Simulation summary

When Zn5S3Te2 in C2 (+1.5% uniaxial strain along [010]) is calculated with DFT-LDA, the elastic strain energy is 0.866 meV per atom and the uniaxial tensile stress (negative in compression) is 0.863 GPa.
When HfTi3C2N2 in I4/mmm is calculated with hybrid DFT (HSE06), the density of states within about 0.2 eV of the Fermi energy is 0.248 states/eV per atom.
Experimentally, InAs (F-43m) has a volume of 27.79 Å³/atom (diffraction). When rock salt InAs in Fm-3m is calculated with OFR2, the volume is 22.5 A^3/atom.
When InAl2P2As in I-4m2 (-2.4% uniaxial strain along [110]) is calculated with PET-OMAD-S (machine-learned potential), the mean κ_lat (T = 300 K) is 23.57 W/(m K), the lattice thermal conductivity perpendicular to the c axis at 300 K is 27.02 W/(m K) and the average lattice thermal conductivity of the isotopically pure crystal at 300 K is 23.62 W/(m K).
We ran hybrid DFT (HSE06) on Sc6YN7 in I4/mmm and found that its volume is 11.8 A^3/atom.
When Mg2SiS4 in Fd-3m is calculated with OFR2, the computed Eg^dir is 1.411 eV.
When Fe4Ag5 in I4/mmm is calculated with PBEsol+DMFT, the maximum PM-phase persistent d-shell moment is 2.478 μB and the largest instantaneous d-shell magnetic moment is 2.714 μB.
When Na2GeMoN4 in I-4 (-1.6% uniaxial strain along [001]) is calculated with DFT (r2SCAN) (remark: without LO-TO splitting), the top zone-centre optical mode is 976 1/cm.